Calculations on GeSi7 in Fmm2, no. 42 with GFN1-xTB (tight binding) yield an atomic volume of 22.3 Å3/atom.
Calculations on the h-magnesium oxide(11-20) surface in P6_3/mmc, no. 194 (8.8 Å slab) with PBEsol (remark: doubtful: it includes the strain energy of another functional's geometry) yield a specific surface energy of 1.25 J m-2. In the lab, MgO (Fm-3m) shows a mean surface energy of 1.2 J/m² (approximate experimental value).
With r2SCAN, we obtain for the (110) surface of rutile SnO2 in P42/mnm (6.8 Å film) an EA of 6.41 eV. When SnO2 (P42/mnm) is measured, the electron affinity is 4.8 eV.
With WC, we obtain for a neutral N vacancy (next to 1 Al and 3 In) in InAlN2 in P3m1 (36-atom cell, from the pure elements) (remark: doubtful: it includes the strain energy of another functional's geometry) an E_f of 2.20 eV.
Calculations on K2ClBr in R-3m with PBEsol yield a lattice parameter a of 4.522 Å, a c lattice constant of 22.21 Å, a crystallographic density D_x of 2.451 g/cm3, an average nearest-neighbour interatomic distance of 3.176 Å and a shortest interatomic distance d_min of 3.150 Å.
Calculations on Au3Zn in Pm-3m, no. 221 with PBEsol yield a lattice parameter a of 4.021 Å, a crystallographic density D_x of 16.76 g/cm3, an average nearest-neighbour interatomic distance of 2.844 Å and a shortest interatomic distance d_min of 2.844 Å.
Calculations on the (10-10) surface of Mg5Pb in P-62m (14.5 Å film) with PBEsol yield an electron work function of 3.50 eV.
With SevenNet-0 (machine-learned potential), we obtain for MgCdCaO3 in C2/m, no. 12 a K_0 of 99 GPa.
Calculations on a freestanding sheet of RhAsI in P3m1, no. 156 (3 layers thick) with PBE+D3(BJ) yield an energy of cleavage of 0.85 J m-2.
With PBE+D3, we obtain for a neutral Bi vacancy in a sheet of Bi2Se3 (35-atom cell) an electron work function of 6.04 eV.
With r2SCAN+D3(BJ), we obtain for a freestanding sheet of zirconium nitride chloride in R-3m, no. 166 (2 layers thick) an average electron effective mass of 0.54 m0.
Calculations on dicobalt arsenide in Pnma, no. 62 with PET-OMat-S (machine-learned potential) yield a Hill shear modulus of 44.49 GPa, a Hill-averaged Young's modulus of 120.9 GPa and a maximum zone-centre phonon frequency ω_max of the modelled cell of 316.1 cm^-1.
With LDA, we obtain for the (11-20) surface of SnSi5 in P3m1 (7.9 Å film, hydrogen-capped) (remark: doubtful: it includes the strain energy of another functional's geometry) a surface energy referenced to the bulk and molecular H2 of 0.053 J m-2.
Calculations on a neutral vacant Cd site (site 4 of 4) in BeCd4Zn3Te8 in Pm, no. 6 (supercell size: 32 atoms, reference: pure elements) with LDA (remark: doubtful) yield an E_f of 1.89 eV.
With optB86b-vdW, we obtain for the PtNiGe2(1 0 0) surface in Pmn2_1, no. 31 (7.2 Å slab) an electron work function of 4.85 eV.
Calculations on the Ge2SiN4(0 1 0) surface in P2_1/m, no. 11 (6.0 Å slab) with LDA yield a valence band maximum below the vacuum level of 6.45 eV.
Calculations on Cd replacing Ni in nickel oxide in R-3m, no. 166 (1-in-14 replacement) with PBEsol yield a calculated largest energy gap near the Fermi level of 0.553 eV and a calculated ε(lowest unoccupied) − ε(highest occupied) of 0.553 eV. In experiments on undoped NiO (R-3m), the band gap is 4.0 eV (powder, O K-edge x-ray emission and absorption).
With LDA, we obtain for the NiCu5(0 1 0) surface in C2/m, no. 12 (7.5 Å slab) (remark: doubtful) a density of states within about 0.2 eV of the Fermi energy of 0.454 states/eV per atom.
With PBEsol, we obtain for Ga3PAsSb in P3m1 a lattice parameter a of 4.058 Å and a c lattice constant of 9.964 Å.
Calculations on S replacing P (site 2 of 2) in B5P3As2 in Imm2, no. 44 (x_S = 16.7%) with r2SCAN yield a lattice parameter a of 3.298 Å, a cell length b of 16.34 Å, a c lattice constant of 4.620 Å, an avg. dopant–NN distance (4 neighbors) of 2.033 Å and a change in cell volume per atom of 0.111 %.
Calculations on the NiPt(11-20) surface in R-3m, no. 166 (5.4 Å slab) with MEAM (force field) yield a specific surface energy of 2.11 J m-2.
With SevenNet-l3i5 (machine-learned potential), we obtain for the Li4AgCuSb2(11-20) surface in R3m, no. 160 (6.9 Å slab) a specific surface energy of 0.38 J m-2.
With PBEsol, we obtain for PtCdPb in F-43m, no. 216 a minimum optical phonon frequency ω_min at the Γ point (imaginary modes negative) of 110.2 cm^-1.
Calculations on a neutral Bi-on-Ge antisite defect in a sheet of GeBi2Te4 (biaxial strain ε_∥ = +1%, cell size 28 atoms, pure-element references) with PBEsol yield an E_f of -0.01 eV.
With r2SCAN+D3(BJ), we obtain for a neutral vacant Mo site (site 1 of 2) in Ta2Mo2SSe7 in P3m1, no. 156 (36-atom host supercell) a density of states within about 0.4 eV of the Fermi energy of 0.584 states/eV per atom.
With r2SCAN, we obtain for the (100) surface of SiO2 in I41/amd (7.0 Å film) an EA of 2.21 eV. Measurements on SiO2 (phase not stated) find an electron affinity of 0.9 eV.
Calculations on Bi replacing Zr in Ba2ZrSnO6 in P4/mmm, no. 123 (1-in-4 replacement) with LAK (remark: doubtful: the moment doesn't fit the electron count, so bands are partly filled on this k-mesh) yield a net spin magnetization integrated over the cell of 0.778 μB and a largest atomic spin magnetic moment of 0.160 μB.
Calculations on rock-salt ZrC in Fm-3m with r2SCAN yield a lattice parameter a of 4.713 Å, a crystallographic density D_x of 6.550 g/cm3, an average nearest-neighbour interatomic distance of 2.357 Å and a shortest interatomic distance d_min of 2.357 Å. Measurements on it find a = 4.698 Å (face-centred cubic) and a density of 6.73 g/cm³ (cubic, 293 K).
With PBE+D3(BJ), we obtain for LiBi8InTe14 in P2/m a mean Bi–neighbor distance (6 nearest neighbors) of 3.154 Å.
Calculations on a neutral C vacancy (next to 3 Nb and 3 Zr) in ZrNb3C2N2 in P3m1 (32-atom cell, from the pure elements) with PET-MAD-S 1.6 (machine-learned potential) yield an E_f of 1.44 eV.
With SevenNet-l3i5 (machine-learned potential), we obtain for N replacing O in lanthanum oxide in P6/mmm, no. 191 (1-in-18 doping, with +2% equibiaxial strain parallel to (0001)) a substitution energy E_sub of 4.92 eV.
With PBEsol, we obtain for IrPtSi2 in Pmn21 an atomic volume of 14.5 Å3/atom.